| formula | symmetry | case | theory | remark | result | measured |
|---|---|---|---|---|---|---|
| Mo1 Pt2 Se8 V1 | P2, no. 3 | - | r2SCAN+rVV10 | doubtful | density of states within about 0.4 eV of the Fermi level 0.306 states/eV per atom; spin polarisation near the Fermi level -27.61 %; largest spin moment on one atom 1.574 μB | - |
| Ag1 Hg1 K1 S2 | C2/m, no. 12 | (010)-plane biaxial strain: +3%, cell clamped out of plane | r2SCAN | - | mean electron effective mass 0.23 m_e | - |
| C28H22O2S4 | P21/c | at 0.5 GPa | r2SCAN+rVV10 | - | volume 10.1 Å³/atom | C28H22O2S4 (P21/c) at ambient pressure: volume = 10.96 Å³/atom (173 K, diffraction) |
| ZrTiSe2H2Br2 | R3m | - | evGW0@PBEsol | - | calculated band gap 2.74 eV | - |